r2SCAN meta-GGA gives the (001) surface plane of CaCoSi (P4/nmm) (slab: large) an adsorption energy E_ads of H at the r2SCAN level of -0.20 eV, an adsorption energy E_ads of N at the r2SCAN level of -1.33 eV and a r2SCAN adsorption energy of H relative to that of N of 1.13 eV.
r²SCAN+rVV10 gives Sc3Hf4N8 (R-3m) an average surface energy of the equilibrium crystal shape of 1.20 J/m², a Wulff area fraction of the main facet family of 57 %, a particle flatness (Wulff model) of 2.86, a Wulff shape elongation of 1, a sphericity of the Wulff shape of 0.73 and an E_form (5 nm NP) of -1.860 eV atom⁻¹.
r²SCAN+rVV10 gives Nb2TeSe3I4 (P-1) a calculated bandgap of 0.65 eV.
HSE06 hybrid DFT predicts that AgAu7O24Se8 (P-1) has a calculated bandgap of 1.02 eV.
r2SCAN meta-GGA gives Cr20KS32 (P2/m) a volumetric mass density of 3.40 g/cm3, an energy relative to competing phases of 25 meV/atom, an E_coh of 4.13 eV atom⁻¹ and an electronic density of states at the Fermi level N(E_F) of 0.22 per eV per atom.
r2SCAN meta-GGA predicts that GdHf6NbO16 (P1) has a formation energy of -3.65 eV atom⁻¹.
r2SCAN meta-GGA gives CaO3Rh (R-3) a volumetric mass density of 5.11 g/cm3, an energy relative to competing phases of 85 meV/atom, an E_coh of 5.04 eV atom⁻¹ and an electronic density of states at the Fermi level N(E_F) of 0.08 per eV per atom.
r2SCAN meta-GGA gives O5Sc2Ti (Cmcm) (nonmagnetic calculation) a volume of 12.5 Å³/atom.
r2SCAN meta-GGA gives the (20-1) surface plane of BiCaMoNaO6 (P21) an ionization potential (IP) of 5.39 eV.
a fit to the RPA's screening (on r²SCAN's bands) gives As2Ba3Cd2S2 (R-3m) an inverse screening length of 1.20 Å⁻¹.
HSE06 hybrid DFT gives AlAsO6Ti (P321) a formation energy of -2.41 eV atom⁻¹.
the study of doping limits (r²SCAN+rVV10, against HSE06's band edges) predicts that Ba3Bi2Se6 (C2/m) has an n-type doping limit (E_CBM − E_F) of -0.25 eV, a Fermi-level limit for hole doping, measured upward from the top of the valence band of 1.43 eV and a larger of the doping-limit offsets E_C − E_lim(n) and E_lim(p) − E_V of 1.43 eV.
r2SCAN meta-GGA predicts that Ge6Ir2Ni (P-3m1) has a volumetric mass density of 9.75 g/cm3, an energy relative to competing phases of 56 meV/atom, an E_coh of 4.86 eV atom⁻¹ and an electronic density of states at the Fermi level N(E_F) of 0.27 per eV per atom.
HSE06 hybrid DFT predicts that CuNbO6W (R3) has a calculated bandgap of 2.24 eV.
r2SCAN meta-GGA gives the (201) surface plane of C2MgN2Zr3 (P-4m2) a surface formation energy of 1.66 J/m².
r²SCAN+rVV10 gives B11C5P11Si5 (Pmm2) a shear modulus of 182 GPa and an elastic modulus (E) of 412 GPa.
r2SCAN meta-GGA gives A15 niobium-germanium a volumetric mass density of 8.56 g/cm3, an energy relative to competing phases of 50 meV/atom, an E_coh of 6.13 eV atom⁻¹ and an electronic density of states at the Fermi level N(E_F) of 1.34 per eV per atom. Measurements on it find a density of 8.47 g/cm³ (β-W type, X-ray density).
HSE06 hybrid DFT gives Cu3Ga2O12Rh2Y (Pn-3) a calculated bandgap of 1.15 eV.
r2SCAN meta-GGA predicts that CrSi6Ti2 (C222) has a net magnetic moment μ of 0.00 μB per atom.
r²SCAN+U predicts that Ba5Mn5O48S12Tl2 (P1) has a volumetric mass density of 4.11 g/cm3 and an energy relative to competing phases of 18 meV/atom.
r2SCAN meta-GGA predicts that Cs2Ga2O(BO3)2 (P321) has a volume of 16.4 Å³/atom. Experiment gives Cs2Ga2O(BO3)2 (P21/c) a volume of 16.25 Å³/atom (295 K, diffraction).
r2SCAN meta-GGA predicts that Be2MgTe4Zn (P21) has a volume of 26.6 Å³/atom.
r2SCAN meta-GGA gives N7Sc4Ti4 (R3m) a volume of 11.0 Å³/atom.
r²SCAN+rVV10 predicts that the (20-21) surface plane of PdXe35 (P-6m2) (remark: perhaps lowered by a distortion) has a surface formation energy of 0.03 J/m².